Ni3Sb (Pm-3m) by DFT (PBEsol) => density of states within about 0.2 eV of the Fermi level 0.862 states/eV per atom, mean Fermi velocity 2.709 10⁵ m/s
NbTeSe, 2D form by HSE06 hybrid DFT (remark: doubtful: this k-mesh is coarse for a metal) => work function 4.8 eV
Sn5Ge11 (Pm), +1.6% biaxial strain in the (001) plane, other dimensions held by PET-OMat-S (machine-learned potential) => energy relative to the unstrained cell 5.052 meV/atom, mean in-plane stress, positive in tension 1.756 GPa
LiSr3IrO6 (R-3c), ε_biax = +1% in the (0001) plane by DFT (PBE) => net magnetic moment 0.2 μB/atom
Fe13Mn3 (P4/mmm), ε_biax = -0.75% in the (001) plane by DFT (PBEsol) => net magnetic moment 1.9 μB/atom
HfS2 (P42/nmc) by DFT (PBE) => volume 20 Å³/atom
KSbN2O8 (R-3), +3% biaxial strain in the (0001) plane, other dimensions held by PET-OMat-S (machine-learned potential) => energy relative to the unstrained cell 9.229 meV/atom, mean in-plane stress, positive in tension 3.714 GPa
VSeS (P-6m2) by PBE+D3(BJ) => net magnetic moment 0.3 μB/atom
GaSb (P4/mmm) by PET-OMAD-S (machine-learned potential) => volume 23 Å³/atom
orthorhombic PbCl2 by PET-OMat-S (machine-learned potential) => volume 28 Å³/atom; vs lab value: volume = 25.91 Å³/atom (diffraction)
WTi2VSi4 (Pmm2), ε_biax = -0.75% in the (001) plane by SevenNet-l3i5 (machine-learned potential) (remark: doubtful: it relaxed to a cell whose proportions differ from the given one's by over 8%) => volume 14 Å³/atom
PbTiTe3 (R3m) by rev-vdW-DF2 => volume 30 Å³/atom